Simulation summary

| Formula | Symmetry | System | observed | Functional | Remark | Result |
|---|---|---|---|---|---|---|
| Li4TiS4 | I-42m | - | - | optB88-vdW | - | hole effective mass mh* harmonically averaged over directions 1.796 m₀ |
| h-boron nitride | - | - | BN (hexagonal (h-BN), P63/mmc): smallest direct gap 6.4 eV (film, 300 K, photocurrent spectroscopy) | GGA-PBE | - | calculated minimum direct energy gap 3.591 eV |
| K2TaSbO6 | P4/mmm | P = 10 GPa | - | GGA-PBE | - | a-axis lattice constant 3.953 Å; lattice constant c 7.868 Å; crystal density 6.441 g cm⁻³; avg. NN distance rNN 2.132 Å; mean distance d_avg of the 6 nearest atoms from the Sb site 1.971 Å |
| silver sulfide | P2_1/m | - | Ag2S (α, P21/c): band gap 0.9 eV (bulk, approximate value) | PBE0@PBE | - | calculated energy gap 2.85 eV |
| ruthenium dioxide | - | ultrathin sheet | - | GGA-PBEsol | - | density of electronic states g(E) within roughly 0.2 eV on either side of the Fermi level 1.008 states/eV per atom |
| TiNiGe2Si2 | C2 | - | - | GGA-PBEsol | - | density of electronic states g(E) within roughly 0.2 eV on either side of the Fermi level 0.568 states/eV per atom |
| W3Mn | R-3m | - | - | PET-OMat-S (machine-learned potential) | - | VRH shear modulus G 118.1 GPa; E_VRH 307.7 GPa; elastic tensor component C11 411.9 GPa; elastic tensor component C12 174.4 GPa; elastic tensor component C13 177.9 GPa; elastic tensor component C33 452.6 GPa |
| MnFe2Ni3 | P2/m | -2.25% biaxial strain in the (001) plane | - | SevenNet-l3i5 (machine-learned potential) | - | V/N 11.0 Å³ per atom |
| NaMgAs | P4/nmm | -2.25% biaxial strain in the (001) plane | - | PET-OMAD-S (machine-learned potential) | - | E(ε) − E(0) 5.695 meV/atom; direction-averaged in-plane stress σip (positive for tension) -1.845 GPa |
| TiMoCN | R3m | - | - | GGA-PBEsol | doubtful: it includes the strain energy of another functional's geometry | E_f -0.99 eV/atom |
| SrAl2TiO6 | P4/mmm | - | - | GGA-PBE | - | crystal density 4.708 g cm⁻³; avg. NN distance rNN 1.977 Å; a-axis lattice constant 3.694 Å; lattice constant c 7.378 Å; mean distance d_avg of the 12 nearest atoms from the Ti site 2.495 Å |
| GdAuIn | P-62m | +3% shear strain between [11-20] and [0001] | - | GGA-PBE | - | avg. NN distance rNN 2.943 Å; shortest Au nearest-neighbour distance 2.832 Å; largest Au–ligand distance in the first coordination shell 3.168 Å |
| Sn2GeC | P-4m2 | P = 2 GPa | - | GGA-PBE | - | a-axis lattice constant 3.927 Å; lattice constant c 5.700 Å; crystal density 6.085 g cm⁻³; avg. NN distance rNN 2.362 Å; shortest Ge nearest-neighbour distance 2.578 Å; largest Ge–ligand distance in the first coordination shell 2.578 Å |
| CsPbI3 | I4/mcm | +2.4% uniaxial strain along [100] | - | GGA-PBEsol | - | conduction-band effective mass 0.17 m₀ |
| rutile tin dioxide | - | - | - | GGA-PBEsol | - | total energy with respect to the P6222 structure -477.3 meV/atom |
| ordered In0.75Ga0.25P0.25Sb0.75 | Pmm2 | - | - | GGA-PBE | - | a-axis lattice constant 4.480 Å; b 4.499 Å; lattice constant c 12.76 Å; crystal density 5.231 g cm⁻³; avg. NN distance rNN 2.722 Å |
| zinc-blende hafnium carbide | - | - | HfC (Fm-3m): density 12.6 g/cm³ (theoretical density) | GGA-PBEsol | - | crystal density 10.15 g cm⁻³; avg. NN distance rNN 2.163 Å; a-axis lattice constant 4.996 Å; mean distance d_avg of the 4 nearest atoms from the Hf site 2.163 Å |
| BiSb3S6 | - | ultrathin sheet, +0.5% in-plane uniaxial strain perpendicular to the shortest lattice vector | - | GGA-PBE | - | in-plane transverse strain -0.018 % |
| WC-type HfS | P-6m2 | - | - | GGA-PBE | - | bulk modulus B0 154 GPa |
| Fe2IrPd | P4/mmm | - | - | MACE-MPA-0 (machine-learned potential) | not the ground state; without LO-TO splitting | highest Γ-point phonon frequency 231 1/cm |
| cubic barium fluoride | - | (110) biaxial strain, ε = -1% | - | PW91 | - | E(ε) − E(0) 1.535 meV/atom; direction-averaged in-plane stress σip (positive for tension) -0.943 GPa |
| tantalum diselenide | R-3m | - | - | rev-vdW-DF2 | doubtful: it includes the strain energy of another functional's geometry | E_f -0.79 eV/atom |
| δ-TiCu | P4/mmm | +3.6% uniaxial strain along [100] | unstrained TiCu (P4/mmm): volume 14.08 Å³/atom (diffraction) | PET-OMat-S (machine-learned potential) | - | V/N 14.3 Å³ per atom |
| ordered CsGeCl1.5Br1.5 | Cm | P = 0.5 GPa | - | GW (G0W0@PBE) | - | calculated minimum direct energy gap 1.261 eV |
| La2CoSnO6 | Fm-3m | at 5 GPa | - | PET-OMat-S (machine-learned potential) | - | V/N 12.8 Å³ per atom |
| rutile-type calcium chloride | - | - | CaCl2 (Pnnm): band gap 10.5 eV (single crystal, XPS and quantum yield) | B3LYP | - | calculated energy gap 7.21 eV |
| rock-salt hafnium nitride | Fm-3m | +2.4% biaxial strain parallel to (001), zero out-of-plane strain | - | PET-OMat-S (machine-learned potential) | - | E(ε) − E(0) 24.61 meV/atom; direction-averaged in-plane stress σip (positive for tension) 13.16 GPa |
| antimony trisulfide | - | ultrathin sheet | - | HSE06@PBE | - | IP 6.22 eV |
| HfSTe | - | ultrathin sheet, biaxially strained in plane by +1.5% | - | GGA-PBE | doubtful | IP 5.53 eV |
| Ti6AlSiC4 | P-6m2 | (0001) biaxial strain, ε = +1% | - | GGA-PBEsol | - | E(ε) − E(0) 2.986 meV/atom; direction-averaged in-plane stress σip (positive for tension) 4.018 GPa |
| silica | I4_1/amd | - | SiO2 (P3121): volume 12.58 Å³/atom (diffraction) | MACE-MPA-0 (machine-learned potential) | - | V/N 8.9 Å³ per atom |
| PtCo3Ge2Si2 | Pm | uniaxial strain ∥ [001]: -2% | - | TPSS | - | density of electronic states g(E) within roughly 0.2 eV on either side of the Fermi level 0.445 states/eV per atom |